First-principles data

Crystal & Symmetry & Case & Method & Remark & Result & experiment \\
\hline
Ba2GeO2Te2 & P21/m & (010) surface, 9.6 Å film & HSE03 & - & electron affinity (EA) 3.34 eV & - \\
As$_3$Ca$_2$Rh$_4$Ti & P$\bar{4}$m2 & neutral Rh-on-As antisite defect (RhAs) (5-fold site), 30-atom cell & r²SCAN & - & mean density of states in a window of roughly ±0.4 eV centred on E$_F$ 0.553 states/eV per atom & - \\
S$_4$Se$_3$Zn$_7$ & R3m & - & PBEsol+U & - & theoretical largest E$_g$ near the Fermi energy 1.605 eV; theoretical energy gap between occupied and unoccupied states 1.605 eV & - \\
AsCaLi & P4/nmm & neutral Ca-on-Li antisite defect (CaLi), 24-atom cell & PBEsol & doubtful: the moment doesn't fit the electron count, so bands are partly filled on this k-mesh & total spin moment m$_s$ of the cell 0.701 μ_B; largest atomic spin magnetic moment 0.043 μ_B & - \\
GeO$_5$SrZr & C2/c & Ta-for-Zr substitution (TaZr), 1 in 4 & r2SCAN+rVV10 & - & substitution energy 3.03 eV & - \\
AgMg$_2$Ni & Fm$\bar{3}$m & (110) surface, 4.5 Å film & HSE06 & - & mean density of states in a window of roughly ±0.2 eV centred on E$_F$ 0.409 states/eV per atom & - \\
AuBi$_2$Cu$_3$Sn$_2$ & P3m1 & - & r²SCAN & - & mean density of states in a window of roughly ±0.4 eV centred on E$_F$ 0.402 states/eV per atom & - \\
Cu$_4$MnSe$_4$ & I$\bar{4}$2m & neutral Cu self-interstitial (Cu$_\text{i}$), 36-atom cell & PBEsol+DMFT & - & highest long-lived on-site d-electron moment in the paramagnetic (PM) phase 3.838 μ_B; largest equal-time local magnetic moment of any d shell 3.959 μ_B & - \\
CaCdCs$_2$I$_6$ & - & (10$\bar{1}$0) slab, about 7 Å thick, with Br for the outermost I & r²SCAN & - & theoretical minimum vertical band gap 3.229 eV & - \\
SrIrGe2 & C2/c & Ca substituting for Sr, 1 in 8 & r²SCAN & - & mean density of states in a window of roughly ±0.4 eV centred on E$_F$ 0.437 states/eV per atom & - \\
AlFe$_2$Ge & Fm$\bar{3}$m & Si-for-Ge substitution (SiGe), 1 in 8 & r2SCAN+rVV10 & - & mean density of states in a window of roughly ±0.4 eV centred on E$_F$ 0.748 states/eV per atom; spin polarization near the Fermi level -27.72 %; largest atomic spin magnetic moment 0.195 μ_B & - \\
RuSn$_2$ & I4/mcm & Os-for-Ru substitution (OsRu), 1 in 8 & PBEsol & - & mean density of states in a window of roughly ±0.4 eV centred on E$_F$ 0.670 states/eV per atom & - \\
Cu$_2$La$_3$Sn$_2$ & Immm & (100) surface, 10.9 Å film & HSE06 & - & theoretical E$_g$ 0.00 eV & - \\
chalcocyanite (CuO$_4$S) & - & neutral Cu self-interstitial (Cu$_\text{i}$), 48-atom cell & HSE12s & not the ground state & theoretical energy gap between occupied and unoccupied states 0.066 eV; total spin moment m$_s$ of the cell 7 μ_B; largest atomic spin magnetic moment 0.866 μ_B & - \\
Ga$_2$O$_4$Zn & Imma & Mg-for-Zn substitution (MgZn), 1 in 4 & LDA & doubtful: it includes the strain energy of another functional's geometry & substitution energy -2.94 eV & - \\
Al$_2$In$_2$N$_3$Sb & Pm & C-for-N substitution (CN) (site 3 of 6), 1 in 12 & r2SCAN+D3(BJ) & doubtful: it includes the strain energy of another functional's geometry & substitution energy 1.80 eV & - \\
La3Pd4Ge4 & C2/m & - & HSE06 & - & mean density of states in a window of roughly ±0.4 eV centred on E$_F$ 0.493 states/eV per atom & - \\
PdPtSi$_2$ & Pmn2$_1$ & - & PBEsol & - & longitudinal sound speed in the polycrystalline material 5.310 km/s; transverse sound velocity v$_t$ of the polycrystalline aggregate 2.733 km/s; elastic Debye temperature θ$_D$ 371.8 K & - \\
beta-B$_3$Si & - & S-for-B substitution (SB) (site 2 of 4), 1 in 48 & HSE06 & - & theoretical largest E$_g$ near the Fermi energy 1.050 eV; theoretical energy gap between occupied and unoccupied states 0.000 eV & undoped B3Si (Imma): band gap = 2.0 eV (diffuse reflectance) \\
hexagonal Laves phase Ir$_2$Mg & - & neutral Ir vacancy (VIr) (12-fold site), 36-atom cell & vdW-DF & - & mean density of states in a window of roughly ±0.4 eV centred on E$_F$ 0.702 states/eV per atom & - \\
Ba4La4Sb3As & Amm2 & - & WC & - & mean density of states in a window of roughly ±0.4 eV centred on E$_F$ 1.091 states/eV per atom & - \\
Ga$_2$La$_2$Mg & P4/mbm & Li-for-Ga substitution (LiGa), 1 in 12 & TM & - & mean density of states in a window of roughly ±0.4 eV centred on E$_F$ 1.033 states/eV per atom & - \\
PbSe$_2$Sn & P4/nmm & (101) surface, 8.0 Å film & PET-MAD-S 1.6 (machine-learned potential) & - & γ$_{surf}$ 0.26 J m-2 & - \\
Pt$_4$S$_4$Se$_3$Te & P3m1 & - & r2SCAN+rVV10 & - & mean density of states in a window of roughly ±0.4 eV centred on E$_F$ 0.152 states/eV per atom & - \\
GeMg$_2$O$_4$ & Pbam & (010) surface, 9.0 Å film & LDA & doubtful: it includes the strain energy of another functional's geometry & γ$_{surf}$ 1.50 J m-2 & - \\
Al$_2$BaGe$_2$ & I4/mmm & Sn-for-Ge substitution (SnGe), 1 in 10 & AM05 & - & mean density of states in a window of roughly ±0.4 eV centred on E$_F$ 0.245 states/eV per atom & - \\
Hf3Zr2SSe9 & Cm & - & r2SCAN+D3(BJ) & - & E$_f$ -1.59 eV atom⁻¹ & - \\
Al$_4$Cu$_3$ & R3m & (11$\bar{2}$0) surface, 6.8 Å film & LDA & doubtful & mean density of states in a window of roughly ±0.2 eV centred on E$_F$ 0.453 states/eV per atom & - \\
GaLa$_2$Ni$_2$ & Cmmm & - & PBEsol & without LO-TO splitting & ω$_{max}$(Γ) 158 1/cm & - \\
In4AsSb3 & Pm & neutral Sb interstitial, 32-atom cell & r²SCAN & - & maximum host-atom displacement Δr$_{max}$ 1.343 Å & - \\
NTiZr & C2/m & - & r2SCAN+SOC & - & mean density of states in a window of roughly ±0.4 eV centred on E$_F$ 0.675 states/eV per atom & - \\
AlY$_4$Zn$_3$ & Pmmm & neutral C interstitial (C$_\text{i}$), 32-atom cell, from the pure elements & PBEsol & - & E$_f$ -0.09 eV & - \\